compound  symmetry  case  observed  functional  remark  result
CaMg5Ag2 intermetallic  Immm  -  -  mBEEF  doubtful: it includes the strain energy of another functional's geometry  E_f -0.21 eV/atom
TlNiGaF6  P312  neutral Tl interstitial, 27-atom cell  -  WC  -  M_tot per cell 5 μB; maximum atom-resolved spin moment 1.544 μB
europium dicarbide  I4/mmm  (100) surface plane, 9.5 Å film  -  HSE06  -  electron work function 3.48 eV
BaLaPd2Ga2 intermetallic  P-3m1  Co replacing Pd, 1 in 8  -  AM05  doubtful: it includes the strain energy of another functional's geometry  substitution energy 1.33 eV
V2RhPd2  I4/mmm  (001) surface, 9.4 Å film  -  r2SCAN+D3(BJ)  -  DOS within ~0.2 eV of E_F 0.678 states/eV per atom
eulytite (bismuth orthosilicate)  -  Au replacing Bi, 1 in 8  -  LDA  doubtful: it includes the strain energy of another functional's geometry  substitution energy 5.12 eV
MgCu2SiS4  Pmn21  Fe substituting for Mg, 1 in 4  undoped MgCu2SiS4 (Pmn21): band gap 3.2 eV (powder, UV/Vis/NIR diffuse reflectance)  HSE06  -  theoretical largest gap near E_F 2.501 eV; theoretical energy separation between the highest filled and lowest empty states 2.501 eV; M_tot per cell 4 μB; maximum atom-resolved spin moment 3.543 μB
LaTa3O9 (lanthanum tantalum oxide)  Pnma  neutral Ta antisite on the La site, 52-atom cell  -  optB88-vdW  doubtful: the moment doesn't fit the electron count, so bands are partly filled on this k-mesh  M_tot per cell 1.049 μB; maximum atom-resolved spin moment 0.789 μB
HfZr3CN2  C2  -  -  LDA  -  DOS within ~0.4 eV of E_F 0.514 states/eV per atom
Cu2Al2S3Te  C2  -  -  CAM-B3LYP  -  theoretical largest gap near E_F 5.411 eV; theoretical energy separation between the highest filled and lowest empty states 5.411 eV
Ru2PtNi intermetallic  R3m  (11-20) surface plane, 4.0 Å film  -  SevenNet-0 (machine-learned potential)  -  surface energy per unit area 2.47 J/m^2
Ag7Cu intermetallic  P4/mmm  (110) surface plane, 6.1 Å film  -  r2SCAN  -  mean NN distance 2.764 Å; slab thickness d between the centres of the outermost atoms 4.082 Å; shortest interatomic distance 2.568 Å
Y6PdBi2  P-62m  (10-10) surface, 21.7 Å film  -  r2SCAN  -  surface energy per unit area 0.83 J/m^2
PdAgZn2 intermetallic  Fm-3m  (110) surface plane, 10.8 Å film  -  MACE-MPA-0 (machine-learned potential)  -  surface energy per unit area 0.92 J/m^2
NaHf2VF11 (sodium hafnium vanadium fluoride)  C2/m  neutral vacant F site (site 1 of 5), 30-atom cell  -  PBEsol  -  M_tot per cell 7 μB; maximum atom-resolved spin moment 2.331 μB
AuBiSbF12  P1  -  -  r2SCAN+D3(BJ)  doubtful: the cell and its end members may not have kept one structure  ΔE_mix vs. P-1 AuSb2F12 and P-1 AuBi2F12 14.27 meV/atom
CsAlTe2 (cesium aluminum telluride)  C2/c  (100) surface plane, 11.1 Å film  -  MS0  doubtful: it includes the strain energy of another functional's geometry  surface energy per unit area 0.17 J/m^2
Sn3Ge3Se5Te  P1  -  -  r2SCAN  -  theoretical largest gap near E_F 0.274 eV; theoretical energy separation between the highest filled and lowest empty states 0.274 eV
Co2VGe2 (cobalt vanadium germanide)  I4/mmm  -  -  HSE06  doubtful: the cells may be in different spin or electronic states, so their differences needn't come from the stated change  DOS within ~0.4 eV of E_F 0.232 states/eV per atom; spin polarization ratio near the Fermi energy -39.03 %; maximum atom-resolved spin moment 2.469 μB
W5MoAlNi intermetallic  Pmm2  -  -  HSE06  -  bulk modulus 286 GPa
MgY2Ni9  R3m  -  -  vdW-DF-cx  -  magnetic moment per atom 0.01 μB per atom
Co2CuSn4  R-3m  (10-11) surface, 10.5 Å film  -  r2SCAN+rVV10  -  electron work function 4.51 eV
FeSN  Pmn21  -  -  r2SCAN  -  DOS within ~0.4 eV of E_F 0.213 states/eV per atom; spin polarization ratio near the Fermi energy -42.49 %; shear modulus (VRH average) 155.1 GPa; isotropic Young's modulus in the Voigt–Reuss–Hill (VRH) scheme 368.8 GPa; maximum zone-centre vibrational frequency of the computational cell 748.9 cm-1; maximum atom-resolved spin moment 0.844 μB
TeO3  R-3c  Ge substituting for O, 1 in 24  undoped TeO3 (R-3c): optical gap 3.1 eV (at an unstated temperature, by diffuse reflectance)  PBEsol  -  theoretical largest gap near E_F 0.545 eV; theoretical energy separation between the highest filled and lowest empty states 0.545 eV